* CoFeV₂Ta₄ (P4/mmm): SevenNet-0 (machine-learned potential) softest optical mode frequency at q = 0 (negative if unstable) 25.18 cm^-1
* Cu₃AsSeS₃ (Ama2): HSE06 (remark: doubtful: it includes the strain energy of another functional's geometry) configurational energy (Cm ordering taken as zero) 3.774 meV atom⁻¹
* barium nickelate (P6₃mc), (0001) plane strained biaxially by +1.5%: AM05 calculated band-gap energy 1.08 eV
* GaPt₆Pd₂ (Imm2): PBEsol cell volume per atom 14.7 Å³ per atom
* YYbLi₂F₈ (I-4): SevenNet-0 (machine-learned potential) bulk modulus K 78 GPa
* VNa₂CsSe₄ (I-42m): PET-OMat-S+D3(BJ) (machine-learned potential) ΔHf -0.92 eV/atom
* wurtzite mercuric sulfide: SOGGA cell volume per atom 25.2 Å³ per atom [observed: HgS (F-43m): volume = 25.05 Å³/atom (diffraction)]
* VSiC₂ (R3m): PET-OMat-S (machine-learned potential) bulk modulus K 196 GPa